| compound | symmetry | experiment | functional | volume per atom [A^3/atom] |
|---|---|---|---|---|
| ZrAsBr | P3m1 | - | optB88-vdW | 26.8 |
| La3VO6 | P-62m | - | PBEsol | 19.7 |
| Hf2ZrCN2 | Imm2 | - | PBEsol | 11.8 |
| NaCl-type strontium sulfide | - | volume = 27.26 Å³/atom (diffraction) | PBEsol | 26.6 |
| Ag1 Cu1 Mg2 Ni2 Y4 | Amm2 | - | PET-OMat-S (machine-learned potential) | 21.7 |
| Nb1 O4 Ti1 | Cmmm | - | PBE | 11.4 |
| tungsten mononitride | P6_3mc | WN (P-6m2): volume = 10.23 Å³/atom (diffraction) | PET-OMat-S (machine-learned potential) | 11.9 |
| Zr2BC | R-3m | - | PET-OMat-S (machine-learned potential) | 13.8 |